Simulation summary

- hexagonal BP (space group P63/mmc): PBEsol average volume per atom 10.1 Å^3/atom; vs observed: BP (F-43m): volume = 11.77 Å³/atom (diffraction)
- tetragonal Hf2WB2 (space group P4/mbm): HSE06 N(E) within ~0.2 eV of E_F 0.352 states/eV per atom
- cubic KNa2P (space group Fm-3m): LDA average volume per atom 21.6 Å^3/atom
- orthorhombic NbRuIrCo (space group Pmmm): HSE06 polycrystalline shear wave velocity 3.610 km s⁻¹, Debye temperature from elastic wave velocities 500.9 K